MoSBr (F-43m), temperature: 300 by Boltzmann equation in PET-MAD, on a structure that the potential relaxed and DFT didn't -> mean lattice thermal conductivity at 300 K by the Boltzmann equation in a learned potential 4.14 W/(m K), lattice thermal conductivity in its best direction at 300 K by the Boltzmann equation in a learned potential 4.14 W/(m K), lattice thermal conductivity in its worst direction at 300 K by the Boltzmann equation in a learned potential 4.14 W/(m K), ratio of the best direction's lattice thermal conductivity to the worst's at 300 K by the Boltzmann equation in a learned potential 1.00, mean lattice thermal conductivity with one isotope of each element at 300 K by the Boltzmann equation in a learned potential 4.20 W/(m K), mean width of the phonons, as a share of their frequency, at 300 K by the Boltzmann equation in a learned potential 1.08 %
As24B22BeGe (Pmm2), temperature: 300 by Boltzmann equation in PET-MAD, on a structure that the potential relaxed and DFT didn't -> mean lattice thermal conductivity at 300 K by the Boltzmann equation in a learned potential 167.24 W/(m K), lattice thermal conductivity in its best direction at 300 K by the Boltzmann equation in a learned potential 223.73 W/(m K), lattice thermal conductivity in its worst direction at 300 K by the Boltzmann equation in a learned potential 123.95 W/(m K), ratio of the best direction's lattice thermal conductivity to the worst's at 300 K by the Boltzmann equation in a learned potential 1.81, mean lattice thermal conductivity with one isotope of each element at 300 K by the Boltzmann equation in a learned potential 177.32 W/(m K), mean width of the phonons, as a share of their frequency, at 300 K by the Boltzmann equation in a learned potential 0.05 %
CaK4NaNi6O12 (P1), temperature: 300 by Boltzmann equation in PET-OMat, on a structure that the potential relaxed and DFT didn't (remark: without scattering by spins) -> mean lattice thermal conductivity at 300 K by the Boltzmann equation in a learned potential 2.18 W/(m K), lattice thermal conductivity in its best direction at 300 K by the Boltzmann equation in a learned potential 4.16 W/(m K), lattice thermal conductivity in its worst direction at 300 K by the Boltzmann equation in a learned potential 0.94 W/(m K), ratio of the best direction's lattice thermal conductivity to the worst's at 300 K by the Boltzmann equation in a learned potential 4.44, mean lattice thermal conductivity with one isotope of each element at 300 K by the Boltzmann equation in a learned potential 2.19 W/(m K), lattice thermal conductivity along a at 300 K by the Boltzmann equation in a learned potential 1.39 W/(m K)
β-yttrium disilicate, temperature: 300 by Boltzmann equation in PET-MAD, on a structure that the potential relaxed and DFT didn't -> mean lattice thermal conductivity at 300 K by the Boltzmann equation in a learned potential 8.53 W/(m K), lattice thermal conductivity in its best direction at 300 K by the Boltzmann equation in a learned potential 10.97 W/(m K), lattice thermal conductivity in its worst direction at 300 K by the Boltzmann equation in a learned potential 6.56 W/(m K), ratio of the best direction's lattice thermal conductivity to the worst's at 300 K by the Boltzmann equation in a learned potential 1.67, mean lattice thermal conductivity with one isotope of each element at 300 K by the Boltzmann equation in a learned potential 8.54 W/(m K), mean width of the phonons, as a share of their frequency, at 300 K by the Boltzmann equation in a learned potential 1.77 %; vs experiment: thermal conductivity 5.4 W/(m K) (295 K)
SiSeS (I-42d), temperature: 300 by Boltzmann equation in PET-MAD, on a structure that the potential relaxed and DFT didn't -> mean lattice thermal conductivity at 300 K by the Boltzmann equation in a learned potential 1.27 W/(m K), lattice thermal conductivity in its best direction at 300 K by the Boltzmann equation in a learned potential 1.31 W/(m K), lattice thermal conductivity in its worst direction at 300 K by the Boltzmann equation in a learned potential 1.20 W/(m K), ratio of the best direction's lattice thermal conductivity to the worst's at 300 K by the Boltzmann equation in a learned potential 1.09, mean lattice thermal conductivity with one isotope of each element at 300 K by the Boltzmann equation in a learned potential 1.29 W/(m K), mean width of the phonons, as a share of their frequency, at 300 K by the Boltzmann equation in a learned potential 1.10 %
AlGa5Os2 (Cmm2), temperature: 300 by Boltzmann equation in PET-MAD, on a structure that the potential relaxed and DFT didn't -> mean lattice thermal conductivity at 300 K by the Boltzmann equation in a learned potential 5.26 W/(m K), lattice thermal conductivity in its best direction at 300 K by the Boltzmann equation in a learned potential 5.91 W/(m K), lattice thermal conductivity in its worst direction at 300 K by the Boltzmann equation in a learned potential 4.32 W/(m K), ratio of the best direction's lattice thermal conductivity to the worst's at 300 K by the Boltzmann equation in a learned potential 1.37, mean lattice thermal conductivity with one isotope of each element at 300 K by the Boltzmann equation in a learned potential 5.32 W/(m K), mean width of the phonons, as a share of their frequency, at 300 K by the Boltzmann equation in a learned potential 1.20 %
BaCs7O12Pb7Tl (R3), temperature: 300 by Boltzmann equation in PET-MAD, on a structure that the potential relaxed and DFT didn't -> mean lattice thermal conductivity at 300 K by the Boltzmann equation in a learned potential 0.80 W/(m K), lattice thermal conductivity in its best direction at 300 K by the Boltzmann equation in a learned potential 0.81 W/(m K), lattice thermal conductivity in its worst direction at 300 K by the Boltzmann equation in a learned potential 0.79 W/(m K), ratio of the best direction's lattice thermal conductivity to the worst's at 300 K by the Boltzmann equation in a learned potential 1.02, mean lattice thermal conductivity with one isotope of each element at 300 K by the Boltzmann equation in a learned potential 0.80 W/(m K), mean width of the phonons, as a share of their frequency, at 300 K by the Boltzmann equation in a learned potential 5.77 %
lithium zinc phosphide (F-43m), temperature: 300 by Boltzmann equation in PET-MAD, on a structure that the potential relaxed and DFT didn't -> mean lattice thermal conductivity at 300 K by the Boltzmann equation in a learned potential 9.67 W/(m K), lattice thermal conductivity in its best direction at 300 K by the Boltzmann equation in a learned potential 9.67 W/(m K), lattice thermal conductivity in its worst direction at 300 K by the Boltzmann equation in a learned potential 9.67 W/(m K), ratio of the best direction's lattice thermal conductivity to the worst's at 300 K by the Boltzmann equation in a learned potential 1.00, mean lattice thermal conductivity with one isotope of each element at 300 K by the Boltzmann equation in a learned potential 9.94 W/(m K), mean width of the phonons, as a share of their frequency, at 300 K by the Boltzmann equation in a learned potential 2.55 %
BaGa2Mg2N4 (P42/m), temperature: 300 by Boltzmann equation in PET-MAD, on a structure that the potential relaxed and DFT didn't -> mean lattice thermal conductivity at 300 K by the Boltzmann equation in a learned potential 6.94 W/(m K), mean lattice thermal conductivity with one isotope of each element at 300 K by the Boltzmann equation in a learned potential 7.07 W/(m K), mean width of the phonons, as a share of their frequency, at 300 K by the Boltzmann equation in a learned potential 1.30 %, share of the lattice thermal conductivity that is tunnelling between modes at 300 K by the Boltzmann equation in a learned potential 4.00 %, share of the heat-carrying phonons' scattering that is by four-phonon collisions at 300 K by the Boltzmann equation in a learned potential 7.0 %, free path beyond which half of the heat is carried at 300 K by the Boltzmann equation in a learned potential 41.8 nm
KLaTaVO6 (Pc), temperature: 300 by Boltzmann equation in PET-OMat, on a structure that the potential relaxed and DFT didn't -> mean lattice thermal conductivity at 300 K by the Boltzmann equation in a learned potential 2.14 W/(m K), lattice thermal conductivity in its best direction at 300 K by the Boltzmann equation in a learned potential 2.20 W/(m K), lattice thermal conductivity in its worst direction at 300 K by the Boltzmann equation in a learned potential 2.01 W/(m K), ratio of the best direction's lattice thermal conductivity to the worst's at 300 K by the Boltzmann equation in a learned potential 1.09, mean lattice thermal conductivity with one isotope of each element at 300 K by the Boltzmann equation in a learned potential 2.14 W/(m K), mean width of the phonons, as a share of their frequency, at 300 K by the Boltzmann equation in a learned potential 3.69 %
Mg2SSe (R3m), temperature: 300 by Boltzmann equation in PET-MAD, on a structure that the potential relaxed and DFT didn't -> mean lattice thermal conductivity at 300 K by the Boltzmann equation in a learned potential 21.51 W/(m K), lattice thermal conductivity in its best direction at 300 K by the Boltzmann equation in a learned potential 24.10 W/(m K), lattice thermal conductivity in its worst direction at 300 K by the Boltzmann equation in a learned potential 16.35 W/(m K), ratio of the best direction's lattice thermal conductivity to the worst's at 300 K by the Boltzmann equation in a learned potential 1.47, mean lattice thermal conductivity with one isotope of each element at 300 K by the Boltzmann equation in a learned potential 23.15 W/(m K), mean width of the phonons, as a share of their frequency, at 300 K by the Boltzmann equation in a learned potential 0.65 %
Al3GaN4 (P-43m), temperature: 300, grain: 20 by Boltzmann equation in PET-MAD, on a structure that the potential relaxed and DFT didn't -> mean lattice thermal conductivity at 300 K by the Boltzmann equation in a learned potential 119.57 W/(m K), lattice thermal conductivity in its best direction at 300 K by the Boltzmann equation in a learned potential 119.57 W/(m K), lattice thermal conductivity in its worst direction at 300 K by the Boltzmann equation in a learned potential 119.57 W/(m K), ratio of the best direction's lattice thermal conductivity to the worst's at 300 K by the Boltzmann equation in a learned potential 1.00, mean lattice thermal conductivity with one isotope of each element at 300 K by the Boltzmann equation in a learned potential 125.31 W/(m K), mean width of the phonons, as a share of their frequency, at 300 K by the Boltzmann equation in a learned potential 0.25 %
In4Nb4Ru7Zn (P-43m), temperature: 300 by Boltzmann equation in PET-MAD, on a structure that the potential relaxed and DFT didn't -> mean lattice thermal conductivity at 300 K by the Boltzmann equation in a learned potential 5.91 W/(m K), lattice thermal conductivity in its best direction at 300 K by the Boltzmann equation in a learned potential 5.91 W/(m K), lattice thermal conductivity in its worst direction at 300 K by the Boltzmann equation in a learned potential 5.91 W/(m K), ratio of the best direction's lattice thermal conductivity to the worst's at 300 K by the Boltzmann equation in a learned potential 1.00, mean lattice thermal conductivity with one isotope of each element at 300 K by the Boltzmann equation in a learned potential 6.06 W/(m K), mean width of the phonons, as a share of their frequency, at 300 K by the Boltzmann equation in a learned potential 0.83 %
NaAgIn2Se4 (R-3m), temperature: 300 by Boltzmann equation in PET-MAD, on a structure that the potential relaxed and DFT didn't -> mean lattice thermal conductivity at 300 K by the Boltzmann equation in a learned potential 0.91 W/(m K), lattice thermal conductivity in its best direction at 300 K by the Boltzmann equation in a learned potential 1.10 W/(m K), lattice thermal conductivity in its worst direction at 300 K by the Boltzmann equation in a learned potential 0.52 W/(m K), ratio of the best direction's lattice thermal conductivity to the worst's at 300 K by the Boltzmann equation in a learned potential 2.12, mean lattice thermal conductivity with one isotope of each element at 300 K by the Boltzmann equation in a learned potential 0.91 W/(m K), mean width of the phonons, as a share of their frequency, at 300 K by the Boltzmann equation in a learned potential 6.77 %
Ba3SrCe4As8 (R-3m), temperature: 300 by Boltzmann equation in PET-OMat, on a structure that the potential relaxed and DFT didn't -> mean lattice thermal conductivity at 300 K by the Boltzmann equation in a learned potential 5.15 W/(m K), lattice thermal conductivity in its best direction at 300 K by the Boltzmann equation in a learned potential 5.97 W/(m K), lattice thermal conductivity in its worst direction at 300 K by the Boltzmann equation in a learned potential 4.74 W/(m K), ratio of the best direction's lattice thermal conductivity to the worst's at 300 K by the Boltzmann equation in a learned potential 1.26, mean lattice thermal conductivity with one isotope of each element at 300 K by the Boltzmann equation in a learned potential 5.18 W/(m K), mean width of the phonons, as a share of their frequency, at 300 K by the Boltzmann equation in a learned potential 0.77 %
HgMn2O9Sr4 (P321), temperature: 300 by Boltzmann equation in PET-OMat, on a structure that the potential relaxed and DFT didn't -> mean lattice thermal conductivity at 300 K by the Boltzmann equation in a learned potential 1.38 W/(m K), lattice thermal conductivity in its best direction at 300 K by the Boltzmann equation in a learned potential 2.24 W/(m K), lattice thermal conductivity in its worst direction at 300 K by the Boltzmann equation in a learned potential 0.95 W/(m K), ratio of the best direction's lattice thermal conductivity to the worst's at 300 K by the Boltzmann equation in a learned potential 2.35, mean lattice thermal conductivity with one isotope of each element at 300 K by the Boltzmann equation in a learned potential 1.39 W/(m K), mean width of the phonons, as a share of their frequency, at 300 K by the Boltzmann equation in a learned potential 3.80 %
As2Ba2Cd2CsDy2FO4 (I4/mmm), temperature: 300 by Boltzmann equation in PET-OMat, on a structure that the potential relaxed and DFT didn't -> mean lattice thermal conductivity at 300 K by the Boltzmann equation in a learned potential 2.54 W/(m K), lattice thermal conductivity in its best direction at 300 K by the Boltzmann equation in a learned potential 3.23 W/(m K), lattice thermal conductivity in its worst direction at 300 K by the Boltzmann equation in a learned potential 1.17 W/(m K), ratio of the best direction's lattice thermal conductivity to the worst's at 300 K by the Boltzmann equation in a learned potential 2.77, mean lattice thermal conductivity with one isotope of each element at 300 K by the Boltzmann equation in a learned potential 2.55 W/(m K), mean width of the phonons, as a share of their frequency, at 300 K by the Boltzmann equation in a learned potential 3.10 %
B8Lu2ReV (Pmc21), temperature: 300 by Boltzmann equation in PET-MAD, on a structure that the potential relaxed and DFT didn't -> mean lattice thermal conductivity at 300 K by the Boltzmann equation in a learned potential 17.11 W/(m K), lattice thermal conductivity in its best direction at 300 K by the Boltzmann equation in a learned potential 18.85 W/(m K), lattice thermal conductivity in its worst direction at 300 K by the Boltzmann equation in a learned potential 14.73 W/(m K), ratio of the best direction's lattice thermal conductivity to the worst's at 300 K by the Boltzmann equation in a learned potential 1.28, mean lattice thermal conductivity with one isotope of each element at 300 K by the Boltzmann equation in a learned potential 17.45 W/(m K), mean width of the phonons, as a share of their frequency, at 300 K by the Boltzmann equation in a learned potential 0.72 %
BiCuO2 (Pbca), temperature: 300 by Boltzmann equation in PET-MAD, on a structure that the potential relaxed and DFT didn't -> mean lattice thermal conductivity at 300 K by the Boltzmann equation in a learned potential 1.62 W/(m K), lattice thermal conductivity in its best direction at 300 K by the Boltzmann equation in a learned potential 1.87 W/(m K), lattice thermal conductivity in its worst direction at 300 K by the Boltzmann equation in a learned potential 1.43 W/(m K), ratio of the best direction's lattice thermal conductivity to the worst's at 300 K by the Boltzmann equation in a learned potential 1.30, mean lattice thermal conductivity with one isotope of each element at 300 K by the Boltzmann equation in a learned potential 1.63 W/(m K), mean width of the phonons, as a share of their frequency, at 300 K by the Boltzmann equation in a learned potential 3.38 %
2H-molybdenum disulfide (P63/mmc), temperature: 300 by Boltzmann equation in PET-MAD, on a structure that the potential relaxed and DFT didn't -> mean lattice thermal conductivity at 300 K by the Boltzmann equation in a learned potential 61.20 W/(m K), mean lattice thermal conductivity with one isotope of each element at 300 K by the Boltzmann equation in a learned potential 72.51 W/(m K), mean width of the phonons, as a share of their frequency, at 300 K by the Boltzmann equation in a learned potential 0.30 %, share of the lattice thermal conductivity that is tunnelling between modes at 300 K by the Boltzmann equation in a learned potential 0.00 %, share of the heat-carrying phonons' scattering that is by four-phonon collisions at 300 K by the Boltzmann equation in a learned potential 4.0 %, free path beyond which half of the heat is carried at 300 K by the Boltzmann equation in a learned potential 168.8 nm; vs experiment: thermal conductivity 50 W/(m K) (multilayer, approximate)
IrSeTe (Pnma), temperature: 300 by Boltzmann equation in PET-MAD, on a structure that the potential relaxed and DFT didn't -> mean lattice thermal conductivity at 300 K by the Boltzmann equation in a learned potential 14.66 W/(m K), lattice thermal conductivity in its best direction at 300 K by the Boltzmann equation in a learned potential 25.51 W/(m K), lattice thermal conductivity in its worst direction at 300 K by the Boltzmann equation in a learned potential 8.33 W/(m K), ratio of the best direction's lattice thermal conductivity to the worst's at 300 K by the Boltzmann equation in a learned potential 3.06, mean lattice thermal conductivity with one isotope of each element at 300 K by the Boltzmann equation in a learned potential 15.07 W/(m K), mean width of the phonons, as a share of their frequency, at 300 K by the Boltzmann equation in a learned potential 0.30 %
silver zinc tin sulfide (I-42m), temperature: 300 by Boltzmann equation in PET-MAD, on a structure that the potential relaxed and DFT didn't -> mean lattice thermal conductivity at 300 K by the Boltzmann equation in a learned potential 1.33 W/(m K), lattice thermal conductivity in its best direction at 300 K by the Boltzmann equation in a learned potential 1.49 W/(m K), lattice thermal conductivity in its worst direction at 300 K by the Boltzmann equation in a learned potential 0.99 W/(m K), ratio of the best direction's lattice thermal conductivity to the worst's at 300 K by the Boltzmann equation in a learned potential 1.50, mean lattice thermal conductivity with one isotope of each element at 300 K by the Boltzmann equation in a learned potential 1.34 W/(m K), mean width of the phonons, as a share of their frequency, at 300 K by the Boltzmann equation in a learned potential 4.27 %
Cs2SnTe4Zn (C2/c), temperature: 300 by Boltzmann equation in PET-MAD, on a structure that the potential relaxed and DFT didn't -> mean lattice thermal conductivity at 300 K by the Boltzmann equation in a learned potential 0.28 W/(m K), lattice thermal conductivity in its best direction at 300 K by the Boltzmann equation in a learned potential 0.33 W/(m K), lattice thermal conductivity in its worst direction at 300 K by the Boltzmann equation in a learned potential 0.20 W/(m K), ratio of the best direction's lattice thermal conductivity to the worst's at 300 K by the Boltzmann equation in a learned potential 1.66, mean lattice thermal conductivity with one isotope of each element at 300 K by the Boltzmann equation in a learned potential 0.28 W/(m K), mean width of the phonons, as a share of their frequency, at 300 K by the Boltzmann equation in a learned potential 5.40 %
N2O5Zr4 (Cc), temperature: 300 by Boltzmann equation in PET-MAD, on a structure that the potential relaxed and DFT didn't -> mean lattice thermal conductivity at 300 K by the Boltzmann equation in a learned potential 3.99 W/(m K), lattice thermal conductivity in its best direction at 300 K by the Boltzmann equation in a learned potential 4.45 W/(m K), lattice thermal conductivity in its worst direction at 300 K by the Boltzmann equation in a learned potential 3.52 W/(m K), ratio of the best direction's lattice thermal conductivity to the worst's at 300 K by the Boltzmann equation in a learned potential 1.26, mean lattice thermal conductivity with one isotope of each element at 300 K by the Boltzmann equation in a learned potential 4.00 W/(m K), mean width of the phonons, as a share of their frequency, at 300 K by the Boltzmann equation in a learned potential 2.96 %
Mg4NiO5 (I4/m), temperature: 300 by Boltzmann equation in PET-OMat, on a structure that the potential relaxed and DFT didn't -> mean lattice thermal conductivity at 300 K by the Boltzmann equation in a learned potential 21.00 W/(m K), lattice thermal conductivity in its best direction at 300 K by the Boltzmann equation in a learned potential 23.08 W/(m K), lattice thermal conductivity in its worst direction at 300 K by the Boltzmann equation in a learned potential 19.95 W/(m K), ratio of the best direction's lattice thermal conductivity to the worst's at 300 K by the Boltzmann equation in a learned potential 1.16, mean lattice thermal conductivity with one isotope of each element at 300 K by the Boltzmann equation in a learned potential 21.87 W/(m K), mean width of the phonons, as a share of their frequency, at 300 K by the Boltzmann equation in a learned potential 1.11 %
TlPb2Ni2V3O12 (I41/acd), temperature: 300 by Boltzmann equation in PET-OMat, on a structure that the potential relaxed and DFT didn't -> mean lattice thermal conductivity at 300 K by the Boltzmann equation in a learned potential 0.86 W/(m K), lattice thermal conductivity in its best direction at 300 K by the Boltzmann equation in a learned potential 0.93 W/(m K), lattice thermal conductivity in its worst direction at 300 K by the Boltzmann equation in a learned potential 0.71 W/(m K), ratio of the best direction's lattice thermal conductivity to the worst's at 300 K by the Boltzmann equation in a learned potential 1.30, mean lattice thermal conductivity with one isotope of each element at 300 K by the Boltzmann equation in a learned potential 0.86 W/(m K), mean width of the phonons, as a share of their frequency, at 300 K by the Boltzmann equation in a learned potential 4.80 %
BaFe3PtSb12 (R-3), temperature: 300, grain: 50 by Boltzmann equation in PET-MAD, on a structure that the potential relaxed and DFT didn't -> mean lattice thermal conductivity at 300 K by the Boltzmann equation in a learned potential 7.42 W/(m K), lattice thermal conductivity in its best direction at 300 K by the Boltzmann equation in a learned potential 7.48 W/(m K), lattice thermal conductivity in its worst direction at 300 K by the Boltzmann equation in a learned potential 7.39 W/(m K), ratio of the best direction's lattice thermal conductivity to the worst's at 300 K by the Boltzmann equation in a learned potential 1.01, mean lattice thermal conductivity with one isotope of each element at 300 K by the Boltzmann equation in a learned potential 7.46 W/(m K), mean width of the phonons, as a share of their frequency, at 300 K by the Boltzmann equation in a learned potential 0.69 %
CsInPSb3 (Pnma), temperature: 300 by Boltzmann equation in PET-MAD, on a structure that the potential relaxed and DFT didn't -> mean lattice thermal conductivity at 300 K by the Boltzmann equation in a learned potential 1.33 W/(m K), lattice thermal conductivity in its best direction at 300 K by the Boltzmann equation in a learned potential 2.74 W/(m K), lattice thermal conductivity in its worst direction at 300 K by the Boltzmann equation in a learned potential 0.61 W/(m K), ratio of the best direction's lattice thermal conductivity to the worst's at 300 K by the Boltzmann equation in a learned potential 4.46, mean lattice thermal conductivity with one isotope of each element at 300 K by the Boltzmann equation in a learned potential 1.34 W/(m K), mean width of the phonons, as a share of their frequency, at 300 K by the Boltzmann equation in a learned potential 1.29 %
BaCu6O4 (P21/c), temperature: 300 by Boltzmann equation in PET-MAD, on a structure that the potential relaxed and DFT didn't -> mean lattice thermal conductivity at 300 K by the Boltzmann equation in a learned potential 0.83 W/(m K), lattice thermal conductivity in its best direction at 300 K by the Boltzmann equation in a learned potential 0.92 W/(m K), lattice thermal conductivity in its worst direction at 300 K by the Boltzmann equation in a learned potential 0.71 W/(m K), ratio of the best direction's lattice thermal conductivity to the worst's at 300 K by the Boltzmann equation in a learned potential 1.29, mean lattice thermal conductivity with one isotope of each element at 300 K by the Boltzmann equation in a learned potential 0.83 W/(m K), mean width of the phonons, as a share of their frequency, at 300 K by the Boltzmann equation in a learned potential 3.71 %
CdSiSb2 (I-42d), temperature: 300 by Boltzmann equation in PET-MAD, on a structure that the potential relaxed and DFT didn't -> mean lattice thermal conductivity at 300 K by the Boltzmann equation in a learned potential 7.87 W/(m K), lattice thermal conductivity in its best direction at 300 K by the Boltzmann equation in a learned potential 8.03 W/(m K), lattice thermal conductivity in its worst direction at 300 K by the Boltzmann equation in a learned potential 7.55 W/(m K), ratio of the best direction's lattice thermal conductivity to the worst's at 300 K by the Boltzmann equation in a learned potential 1.06, mean lattice thermal conductivity with one isotope of each element at 300 K by the Boltzmann equation in a learned potential 8.02 W/(m K), mean width of the phonons, as a share of their frequency, at 300 K by the Boltzmann equation in a learned potential 0.73 %
Zn2Sb3As (P21/c), temperature: 300 by Boltzmann equation in PET-MAD, on a structure that the potential relaxed and DFT didn't -> mean lattice thermal conductivity at 300 K by the Boltzmann equation in a learned potential 6.59 W/(m K), lattice thermal conductivity in its best direction at 300 K by the Boltzmann equation in a learned potential 7.79 W/(m K), lattice thermal conductivity in its worst direction at 300 K by the Boltzmann equation in a learned potential 5.88 W/(m K), ratio of the best direction's lattice thermal conductivity to the worst's at 300 K by the Boltzmann equation in a learned potential 1.33, mean lattice thermal conductivity with one isotope of each element at 300 K by the Boltzmann equation in a learned potential 6.66 W/(m K), mean width of the phonons, as a share of their frequency, at 300 K by the Boltzmann equation in a learned potential 0.93 %
IrSnV (F-43m), temperature: 300, grain: 50 by Boltzmann equation in PET-MAD, on a structure that the potential relaxed and DFT didn't -> mean lattice thermal conductivity at 300 K by the Boltzmann equation in a learned potential 10.24 W/(m K), lattice thermal conductivity in its best direction at 300 K by the Boltzmann equation in a learned potential 10.24 W/(m K), lattice thermal conductivity in its worst direction at 300 K by the Boltzmann equation in a learned potential 10.24 W/(m K), ratio of the best direction's lattice thermal conductivity to the worst's at 300 K by the Boltzmann equation in a learned potential 1.00, mean lattice thermal conductivity with one isotope of each element at 300 K by the Boltzmann equation in a learned potential 10.35 W/(m K), mean width of the phonons, as a share of their frequency, at 300 K by the Boltzmann equation in a learned potential 0.96 %